We ran DFT-PBEsol on AgIrCo2 in P4/mmm and found that its V/N is 13.0 Å^3/atom. When VO₂ in No. 14 is calculated with DFT-PBE, the V/N is 9.3 Å^3/atom. In experiments on it, the volume is 9.84 Å³/atom (diffraction). We ran DFT-PBE on alpha-cristobalite SiO2 in P41212 and found that its V/N is 15.3 Å^3/atom. Experimentally, SiO2 (P41212) has a volume of 14.36 Å³/atom (301 K, diffraction). When Na₂PbO₂ in No. 15 is calculated with DFT (r2SCAN), the electron effective mass m* is 0.70 m_e. We ran DFT-PBEsol on Mn₃PtN in No. 166 (external pressure of 4 GPa) and found that its theoretical band gap is 0.00 eV. We ran PET-OMat-S (machine-learned potential) on SiGe in P63/mmc (at 4.5 GPa) and found that its V/N is 17.2 Å^3/atom. We ran SevenNet-l3i5 (machine-learned potential) on NaBiF₂I₂ in No. 99 (remark: doubtful: it relaxed to a cell whose proportions differ from the given one's by over 8%; without LO-TO splitting) and found that its highest-frequency Γ mode without LO–TO splitting is 271 cm-1. We ran PET-OMAD-S+D3(BJ) (machine-learned potential) on ordered SrBr₁.₅I₀.₅ in No. 187 (+1.5% equibiaxial strain in (101̄0)) and found that its ΔE vs. the undeformed cell is 2.316 meV/atom and its mean in-plane normal stress in the tension-positive convention is 0.598 GPa. When wurtzite InSb in P63mc is calculated with PET-MAD-S 1.6 (machine-learned potential), the modulus of rigidity (Hill average) is 20.39 GPa, the E_VRH is 52.93 GPa, the C11 is 73.55 GPa, the C12 is 32.64 GPa, the C13 is 23.66 GPa and the C33 is 86.32 GPa. Experiment gives InSb (F-43m) a shear modulus of 22.1 GPa (isotropic average of measured elastic constants). Experiment gives InSb (zincblende, F-43m) a Young's modulus of 61.9 GPa (isotropic polycrystal average). When SrCaHfRuO₆ in No. 82 is calculated with DFT-PBE, the electronic density of states near the Fermi level (within about 0.2 eV) is 0.277 states/eV per atom, the spin polarisation near the Fermi level is -98.65 % and the largest atomic spin magnetic moment is 1.328 μB. We ran optB86b-vdW on hexagonal-diamond Ge in No. 194 (-1.6% equibiaxial strain in (101̄0)) and found that its ΔE vs. the undeformed cell is 5.708 meV/atom and its mean in-plane normal stress in the tension-positive convention is -2.343 GPa. We ran DFT-PBEsol on AgNaO in No. 123 (external pressure of 2.5 GPa) (remark: without LO-TO splitting) and found that its highest-frequency Γ mode without LO–TO splitting is 630 cm-1. We ran WC on InAlSbAs in Pmm2 (remark: doubtful: it includes the strain energy of another functional's geometry) and found that its ΔHf is -0.18 eV per atom. We ran SevenNet-l3i5 (machine-learned potential) on LuGaAl2O6 in R3 and found that its modulus of rigidity (Hill average) is 86.38 GPa, its E_VRH is 224.0 GPa, its C11 is 339.4 GPa, its C12 is 153.2 GPa, its C13 is 99.74 GPa and its C33 is 285.4 GPa. We ran DFT-PBEsol on cubic BaTiO₃ (external pressure of 3 GPa) and found that its theoretical band gap is 1.83 eV. Measurements on BaTiO3 (Pm-3m) at ambient pressure find a band gap of 3.41 eV (thermal gap from high-temperature equilibrium conductivity (above 600 C), conductivity minimum vs PO2). We ran DFT (LDA) on huntite-type YSc₃B₄O₁₂ and found that its hole effective mass (harmonic mean over directions) is 2.367 m_e.